Simulation summary

Task: estimate the DFT (r2SCAN) result for Cl₆CsRbZr [#216] (remark: doubtful).
Answer: electron effective mass 2.51 m_0

Experiment gives unstrained GaN (zincblende, F-43m) an electron mass of 0.15 m_e (band edge).
Q: What does r²SCAN+D4 give for zinc-blende GaN [F-43m] (+3% biaxial strain in the (110) plane, other dimensions held)?
A: The electron effective mass is 0.15 m_0.

Q: What does DFT-PBEsol give for LaLuO₆Y₂ [#121]?
A: The electron effective mass is 1.02 m_0.

Task: estimate the DFT-PBEsol result for Mn2OS [R-3m].
Answer: electron effective mass 0.32 m_0

In experiments on O3SrTi (Pm-3m), the electron mass is 1.8 mₑ (roughly, a density-of-states mass, at light doping, below 9 K, from the electronic specific heat, on Nb-doped single crystals).
Task: estimate the PW91 result for cubic perovskite O₃SrTi (pressure: 1.5 GPa).
Answer: electron effective mass 0.54 m_0

Q: What does r²SCAN+D3(BJ) give for Cd₂O₆SiTi [#225]?
A: The electron effective mass is 0.25 m_0.

Q: What does DFT (LDA) give for B3PSb2 [P3m1] (+1% biaxial strain in the (0001) plane)?
A: The electron effective mass is 0.35 m_0.

Q: What does SCAN give for rock-salt CaSe [Fm-3m]?
A: The electron effective mass is 0.40 m_0.